compound	space group	system	method	remark	result	experimental value
ordered Hf₀.₅Zr₀.₅O₂	I4₁/a	-	optB88-vdW	doubtful: it includes the strain energy of another functional's geometry	formation energy -3.79 eV/atom	-
B2 MgRh	-	-	AM05	without LO-TO splitting	highest zone-center phonon 288 cm-1	-
Hg7SeSTe5	Cm	-0.75% biaxial strain in the (001) plane	SCAN	-	energy relative to the unstrained cell 0.877 meV/atom; mean in-plane stress, positive in tension -0.558 GPa	-
ordered GeS₀.₂₅Se₀.₇₅	Pm	uniaxial [100] strain of +1%	r2SCAN+rVV10	-	volume 23.2 Å³/atom	-
Sr2V4O9F2	C2/m	-	PBE+U	-	magnetic moment 0.00 μB/atom	-
ReMn₂Cu₃Al₆	C2/m	-	PBE	-	volume 13.5 Å³/atom	-
CdZn₂Te₃	C222₁	-	r2SCAN	-	volume 30.6 Å³/atom	-
Ag₂Se	I4/mmm	ε_biax = -0.5% in the (001) plane	PBE	-	lowest optical phonon at the zone centre (negative if imaginary) 40.99 cm⁻¹	-
ordered BaZr₀.₅Ti₀.₅O₃	Pmm2	initial symmetry Pmm2	r2SCAN	-	theoretical band gap 2.78 eV	BaZr0.5Ti0.5O3 (alloy, Pm-3m): band gap = 3.3 eV (diffuse reflectance)
TiSnS₄	-	two-dimensional structure, +2% in-plane biaxial strain	SCAN	-	ionization potential 6.91 eV	-
ordered Si₀.₂₅Ge₀.₇₅	P3m1	ε_biax = +2% in the (0001) plane	Tersoff (force field)	-	energy relative to the unstrained cell 10.14 meV/atom; mean in-plane stress, positive in tension 3.587 GPa	-
Nb₃Mo₃C₂N₄	P3̄m1	-	PBEsol	-	elastic constant C33 739.4 GPa; elastic constant C44 237.4 GPa; Poisson's ratio (Hill average) 0.243; longitudinal speed of sound in a polycrystal 8.491 km/s; transverse speed of sound in a polycrystal 4.945 km/s; elastic Debye temperature 746.2 K	-
Zr₂HF	P4̄m2	-	MACE-MPA-0 (machine-learned potential)	doubtful: it relaxed to a cell whose proportions differ from the given one's by over 8%	shear modulus (Hill average) 26.23 GPa; Young's modulus (Hill average) 73.44 GPa; elastic constant C11 159.5 GPa; elastic constant C12 83.25 GPa; elastic constant C13 120.0 GPa; elastic constant C33 146.1 GPa	-
InGaAs2	P3m1	+0.8% biaxial strain in the (0001) plane	r2SCAN	-	lowest optical phonon at the zone centre (negative if imaginary) 38.29 cm⁻¹	-
ordered Hf₀.₂₅Ti₀.₇₅Si	Pm	ε_biax = +3% in the (001) plane	PBEsol	-	volume 15.6 Å³/atom	-
ScGaAlN3	Imm2	+1% biaxial strain in the (001) plane	PBE	-	lowest optical phonon at the zone centre (negative if imaginary) 26.70 cm⁻¹; mean electronic relative permittivity 8.128; long-wavelength refractive index (mean over directions) 2.851	-
GaAlN2	R-3m	+2% biaxial strain in the (0001) plane	PBEsol	-	lowest optical phonon at the zone centre (negative if imaginary) 178.5 cm⁻¹; mean electronic relative permittivity 6.571; long-wavelength refractive index (mean over directions) 2.563; birefringence (extraordinary less ordinary index) -0.027	Al0.5Ga0.5N (alloy, P63mc): electronic permittivity = 4.4 (film, in the basal plane, infrared ellipsometry)
wurtzite BN	-	uniaxial [0001] strain of +3%	PBEsol	-	energy relative to the unstrained cell 15.74 meV/atom; uniaxial stress, positive in tension 28.05 GPa	-
HfMoN₂	P6̄m2	-	r2SCAN	-	density 9.996 g/cm³; mean distance to the nearest neighbour 2.088 Å; lattice constant a 3.616 Å; lattice constant c 4.436 Å; mean distance from the Hf site to its 5 nearest neighbours 2.140 Å	-
HfVO₄	R3̄m	in the unit cell of HfZrO₄	PBEsol	-	density of states within about 0.2 eV of the Fermi level 0.571 states/eV per atom; spin polarisation near the Fermi level 100 %; largest spin moment on one atom 1.133 μB	-
Ba₂GaSbO₆	P4/mmm	-	PBE	doubtful: it includes the strain energy of another functional's geometry	formation energy -2.14 eV/atom	-
ordered TiPtGe₀.₅Si₀.₅	P4̄m2	ε_biax = +1.5% in the (001) plane	PBEsol	-	theoretical band gap 0.76 eV	-
MoO3	-	sheet, -1.2% biaxial strain in its plane	revTPSS	-	energy relative to the unstrained cell 3.076 meV/atom; mean in-plane stress, positive in tension -2.082 N/m	-
Na4MoWO8	F-43m	-1.2% uniaxial strain along [110]	PBEsol	-	volume 13.4 Å³/atom	-
ZrTiCl8	P2	-	PET-OMAD-S+D3(BJ) (machine-learned potential)	-	formation energy -1.78 eV/atom	-
L12 NbRu₃	-	-	r2SCAN+rVV10	-	elastic constant C44 185.9 GPa; Poisson's ratio (Hill average) 0.296; longitudinal speed of sound in a polycrystal 6.507 km/s; transverse speed of sound in a polycrystal 3.502 km/s; elastic Debye temperature 477.8 K	-
TiTaNbC₃	P3m1	-	MS2	-	density of states within about 0.2 eV of the Fermi level 0.294 states/eV per atom	-
VMo₄Si₁₀	I4/mmm	uniaxial [001] strain of -0.8%	PET-OMAD-S (machine-learned potential)	-	energy relative to the unstrained cell 1.106 meV/atom; uniaxial stress, positive in tension -3.449 GPa	-
LuHf₂Zr	Pmm2	-	SCAN	-	formation energy 0.03 eV/atom	-
CuO	-	two-dimensional structure	revPBE	-	work function 4.63 eV	-
LuBiAl₂O₆	P4/mmm	-	PBEsol	doubtful	hole mass (harmonic mean over directions) 1.058 m_e	-
WTaAg₂	Imm2	under 12 GPa pressure	PBEsol	doubtful: the cells may differ in a second way, such as a distortion that only some of them made, so their differences needn't come from the stated change	volume 15.9 Å³/atom	-